Calculated properties

With DFT (PBE), we obtain for orthorhombic ordered Hf₀.₇₅Zr₀.₂₅N (Cmmm) (at 1.5 GPa) a lattice constant a of 6.426 Å, a lattice constant b of 9.087 Å, a lattice constant c of 3.210 Å, a density of 12.10 g/cm³, a mean distance to the nearest neighbour of 2.255 Å and a shortest distance from N to its first shell of neighbours of 2.238 Å.
With DFT (PBEsol), we obtain for Sr2PbZrO6 (P4/mmm) (at 3 GPa) a lattice constant a of 4.158 Å, a lattice constant c of 8.267 Å, a density of 6.619 g/cm³, a mean distance to the nearest neighbour of 2.232 Å, a shortest distance from O to its first shell of neighbours of 2.028 Å and a longest distance from O to its first shell of neighbours of 2.105 Å.
Calculations on tetragonal Ba₃FeO₄F (I4/mcm) with PBE+U yield a lattice constant a of 7.289 Å and a lattice constant c of 11.92 Å.
With DFT (PBEsol), we obtain for RuFe6 (C2/m) a lattice constant a of 16.27 Å, a lattice constant b of 3.996 Å, a lattice constant c of 2.474 Å, a density of 9.050 g/cm³, a mean distance to the nearest neighbour of 2.422 Å and a β of the conventional cell of 95.98 °.
Calculations on NbW2Ta (P2/m) (-1.6% biaxial strain in the (001) plane) with r2SCAN meta-GGA yield a lattice constant a of 2.760 Å, a lattice constant b of 4.481 Å, a lattice constant c of 5.446 Å, a density of 16.01 g/cm³, a mean distance to the nearest neighbour of 2.760 Å and a shortest distance from W to its first shell of neighbours of 2.760 Å.
With DFT (PBE), we obtain for Pb2SnHfO6 (R3m) (-4.5% uniaxial strain along [11-20]) a lattice constant a of 5.866 Å, a lattice constant c of 14.77 Å, a density of 9.439 g/cm³, a mean distance to the nearest neighbour of 2.125 Å, a shortest distance from O to its first shell of neighbours of 2.018 Å and a longest distance from O to its first shell of neighbours of 2.174 Å.
With DFT (PBE), we obtain for filled skutterudite EuOs₄Sb₁₂ a lattice constant a of 9.433 Å, a density of 9.393 g/cm³, a mean distance to the nearest neighbour of 2.707 Å, a shortest distance from Sb to its first shell of neighbours of 2.655 Å and a longest distance from Sb to its first shell of neighbours of 3.017 Å. Experimentally, it has a = 9.319 Å (filled skutterudite).
Calculations on monoclinic ordered Zr₁.₅Ti₀.₅O₃Te (Pm) (-0.8% biaxial strain in the (010) plane) with r2SCAN meta-GGA yield a lattice constant a of 6.096 Å, a lattice constant b of 3.628 Å, a lattice constant c of 9.052 Å, a density of 5.603 g/cm³, a mean distance to the nearest neighbour of 2.131 Å and a shortest distance from Te to its first shell of neighbours of 2.716 Å.
Calculations on Pb2NbZrO6 (P4/mmm) (+1% biaxial strain in the (001) plane) with DFT (PBE) yield a lattice constant a of 4.177 Å, a lattice constant c of 8.222 Å, a density of 8.038 g/cm³, a mean distance to the nearest neighbour of 2.230 Å, a shortest distance from Pb to its first shell of neighbours of 2.929 Å and a longest distance from Pb to its first shell of neighbours of 2.954 Å.
With DFT (PBE), we obtain for trigonal Au₇In₃Sn₂Bi₃ (P3m1) a lattice constant a of 4.625 Å, a lattice constant c of 20.46 Å, a density of 11.33 g/cm³ and a mean distance to the nearest neighbour of 2.898 Å.
With DFT (PBEsol), we obtain for tetragonal PtPdSi (I4̄m2) a lattice constant a of 4.034 Å, a lattice constant c of 5.588 Å, a density of 12.03 g/cm³ and a mean distance to the nearest neighbour of 2.454 Å.
With PBE+D3(BJ), we obtain for trigonal HfPt₂Se₆ (P3̄m1) a lattice constant a of 3.736 Å, a lattice constant c of 16.03 Å, a density of 8.936 g/cm³, a mean distance to the nearest neighbour of 2.568 Å, a shortest distance from Hf to its first shell of neighbours of 2.675 Å and a longest distance from Hf to its first shell of neighbours of 2.675 Å.
Calculations on trigonal NaInB₂C₂ (P3̄m1) (at 3 GPa) with DFT (PBEsol) yield a lattice constant a of 2.808 Å, a lattice constant c of 9.276 Å, a density of 4.809 g/cm³ and a mean distance to the nearest neighbour of 1.985 Å.
With DFT (PBE), we obtain for rhombohedral zinc germanium nitride (R3m) a lattice constant a of 3.224 Å, a lattice constant c of 15.97 Å, a density of 5.753 g/cm³ and a mean distance to the nearest neighbour of 1.892 Å.
With DFT (PBE), we obtain for Sr2ZnWO6 (P21/c) (+0.75% biaxial strain in the (001) plane) a lattice constant a of 5.719 Å, a lattice constant b of 5.720 Å, a lattice constant c of 9.779 Å, a density of 6.654 g/cm³, a mean distance to the nearest neighbour of 2.076 Å and a shortest distance from W to its first shell of neighbours of 1.935 Å. As measured, Sr2ZnWO6 (P21/c) has a = 5.632 Å (powder XRD, on the paper's own axes).
With DFT (PBE), we obtain for trigonal ordered InP₀.₅As₀.₅ (P3m1) a lattice constant a of 4.285 Å, a lattice constant c of 7.044 Å, a density of 4.976 g/cm³ and a mean distance to the nearest neighbour of 2.609 Å.
Calculations on La2NiZnSb4 (P-4m2) with DFT (PBEsol) yield a lattice constant a of 4.314 Å, a lattice constant c of 10.34 Å, a density of 7.674 g/cm³, a mean distance to the nearest neighbour of 2.897 Å, a shortest distance from Sb to its first shell of neighbours of 2.657 Å and a longest distance from Sb to its first shell of neighbours of 3.360 Å.
With DFT (PBEsol), we obtain for cubic perovskite SrNbO₃ (Pm3̄m) a lattice constant a of 4.018 Å, a density of 5.849 g/cm³ and a mean distance to the nearest neighbour of 2.176 Å. Measurements on it find a = 4.02 Å (cubic perovskite).
Calculations on rhombohedral TiNbC₂ (R3̄m) with r2SCAN meta-GGA yield a lattice constant a of 3.121 Å, a lattice constant c of 15.25 Å, a density of 6.380 g/cm³ and a mean distance to the nearest neighbour of 2.198 Å.
Calculations on trigonal ordered Mg₀.₅Zn₀.₅O (P3m1) (+0.8% biaxial strain in the (0001) plane) with DFT (PBE) yield a lattice constant a of 3.326 Å, a lattice constant c of 5.164 Å, a density of 4.084 g/cm³, a mean distance to the nearest neighbour of 2.002 Å, a shortest distance from Zn to its first shell of neighbours of 2.013 Å and a longest distance from Zn to its first shell of neighbours of 2.015 Å.
With DFT (PBE), we obtain for monoclinic ordered Sn₀.₄Ge₀.₆Te (Cm) (+2.4% biaxial strain in the (001) plane) a lattice constant a of 14.88 Å, a lattice constant b of 4.437 Å, a lattice constant c of 10.58 Å, a density of 5.952 g/cm³, a mean distance to the nearest neighbour of 2.894 Å and a shortest distance from Ge to its first shell of neighbours of 2.819 Å.
Calculations on double perovskite Cs2AgInBr6 (Fm-3m) with DFT (PBEsol) yield a lattice constant a of 10.91 Å, a density of 4.944 g/cm³, a mean distance to the nearest neighbour of 2.935 Å, a shortest distance from Cs to its first shell of neighbours of 3.859 Å and a longest distance from Cs to its first shell of neighbours of 3.859 Å. Experiment gives it a = 11 Å (cubic double perovskite, powder, XRD).
Calculations on orthorhombic TiTaNbN₃ (Pmm2) with DFT (PBEsol) yield a lattice constant a of 2.910 Å, a lattice constant b of 8.412 Å, a lattice constant c of 5.045 Å, a density of 9.784 g/cm³, a mean distance to the nearest neighbour of 2.177 Å and a shortest distance from Ta to its first shell of neighbours of 2.172 Å.
With DFT (PBEsol), we obtain for trigonal ordered ZnS₀.₅Se₀.₂₅Te₀.₂₅ (P3m1) (P3m1 order with 40% unlike pairs) a lattice constant a of 3.955 Å, a lattice constant c of 13.02 Å, a density of 5.014 g/cm³ and a mean distance to the nearest neighbour of 2.374 Å.